First-principles data

Calculations on GaInS2 (space group No. 164) ((0001) biaxial strain, ε_∥ = +0.75%) with DFT (LDA) yield a theoretical widest band gap in the vicinity of the Fermi level of 0.735 eV and a theoretical energy of the lowest unoccupied state relative to the highest occupied state of 0.735 eV. With MACE-MPA-0 (machine-learned potential), we obtain for 4H-elemental silver a volume per atom of 18.0 Å³ per atom. As measured, Ag (P63/mmc) has a volume of 18.04 Å³/atom (diffraction).